DFT results

SiH [P-3m1], biaxially strained by -1% in the (0001) plane by DFT (LDA) -> mean electron effective mass 0.29 electron masses
GeSi2O6 [C2], biaxially strained by +1% in the (001) plane by rigid-ion Morse (force field) -> volume 14.0 Å³ per atom
RuNiAl2 [P4/mmm], biaxially strained by +3% in the (001) plane by DFT-PBE -> lattice constant a 3.092 Å, lattice constant c 5.615 Å, density 6.611 g/cm³, mean distance to the nearest neighbour 2.595 Å, shortest distance from Al to its first shell of neighbours 2.592 Å, longest distance from Al to its first shell of neighbours 3.092 Å
dhcp palladium, biaxially strained by +3% in the (0001) plane by MEAM (force field) (remark: without LO-TO splitting) -> highest zone-center phonon frequency 206 cm⁻¹
TiGe [P63/mmc], started as NiAs type by DFT-PBEsol -> formation energy -0.46 eV per atom
zinc-blende lithium iodide by hybrid DFT (HSE06) -> computed smallest direct gap 5.316 eV [observed: LiI (NaCl structure, Fm-3m): band gap = 6.1 eV]
dipotassium peroxide [P-62m] by DFT-PBEsol -> volume 17.8 Å³ per atom [observed: KO (Cmce): volume = 19.10 Å³/atom (diffraction)]
Na2CoGeO4 [Pmn21], biaxially strained by +1% in the (100) plane by SevenNet-l3i5 (machine-learned potential) -> energy relative to the unstrained cell 1.114 meV/atom, mean in-plane stress, positive in tension 1.282 GPa
niobium(IV) oxide [C2/m] by MACE-MPA-0 (machine-learned potential) -> formation energy -2.58 eV per atom [observed: NbO2 (I41/a): formation enthalpy = -796.2 kJ/mol (298 K)]
Au6HgSn [R-3m] by DFT (LDA) -> density of states within about 0.2 eV of the Fermi level 0.286 states/eV per atom
ordered Zr0.25Ti0.75Si [Pm] by DFT-PBE -> shortest distance from Zr to its first shell of neighbours 2.638 Å, longest distance from Zr to its first shell of neighbours 2.873 Å
GaAlP2 [Cm] by GFN1-xTB (tight binding) -> volume 21.9 Å³ per atom
ordered Mg0.25Zn0.75O [P3m1], pressure: 3 GPa by DFT-PBEsol -> hole mass (harmonic mean over directions) 0.696 m_e
Lu2PN [P4/mmm] by MACE-MPA-0 (machine-learned potential) -> formation energy -1.41 eV per atom
lutetium scandium oxide [P3m1] by mBJ -> mean electron effective mass 1.21 electron masses
ordered Sn0.5Si0.5C [P3m1], biaxially strained by -1.2% in the (0001) plane by MACE-MPA-0 (machine-learned potential) -> energy relative to the unstrained cell 4.223 meV/atom, mean in-plane stress, positive in tension -4.254 GPa
HfZr2SnO8 [Amm2], biaxially strained by +0.5% in the (010) plane by CHGNet 0.3.0 (machine-learned potential) -> volume 11.7 Å³ per atom
Al2NP [P3m1], -4.5% biaxial strain in the (0001) plane, other dimensions held by B3LYP -> computed band gap 0.38 eV
Sr2HfTiO6 [Amm2], +3% biaxial strain in the (100) plane, other dimensions held by MACE-MPA-0 (machine-learned potential) -> energy relative to the unstrained cell 19.17 meV/atom, mean in-plane stress, positive in tension 6.851 GPa
ZrO2 [Pca21] by PBE0@PBE -> computed band gap 6.63 eV [observed: ZrO2 (phase not stated): band gap = 5.8 eV (indirect)]
ZrGeN2 [P4/mmm] by DFT-PBEsol -> elastic Debye temperature 507.4 K
2H-CuAlO2 [P63/mmc] by MS2 (remark: doubtful: it includes the strain energy of another functional's geometry) -> formation energy -2.07 eV per atom
La4Ga2N5 [C2/m] by PET-OMat-S (machine-learned potential) -> volume 18.0 Å³ per atom
ordered In2Si0.5Ge1.5O7 [R-3m] by DFT (r2SCAN) (remark: doubtful) -> hole mass (harmonic mean over directions) 3.886 m_e
MgCdPb2O4 [P4mm] by hybrid DFT (HSE06) -> computed band gap 2.27 eV
TaNb2MoCo8 [P-4m2] by rev-vdW-DF2 -> net magnetic moment 0.16 μB per atom
ordered TiGa0.5Al0.5 [Cmmm], biaxially strained by +0.75% in the (100) plane by PET-OMat-S (machine-learned potential) -> volume 16.1 Å³ per atom
Mg3GaAlO6 [R3m], +1.5% strain along [0001], no Poisson relaxation by MACE-MPA-0 (machine-learned potential) -> energy relative to the unstrained cell 1.997 meV/atom, uniaxial stress, positive in tension 3.732 GPa
MoSe2, sheet, +1% biaxial strain in its plane by DFT (LDA) -> electron affinity 4.07 eV
cubic trilithium bismuthide, biaxially strained by +2.4% in the (001) plane by DFT-PBE (remark: doubtful: the gap is so narrow that the bands may be inverted) -> hole mass (harmonic mean over directions) 0.164 m_e
cubic dicadmium stannate by MACE-MPA-0 (machine-learned potential) -> formation energy -1.37 eV per atom
cobalt metal [Fd-3m] by DFT (LDA) -> net magnetic moment 1.50 μB per atom [observed: Co (hcp, P63/mmc): saturation moment per atom = 1.7 μB]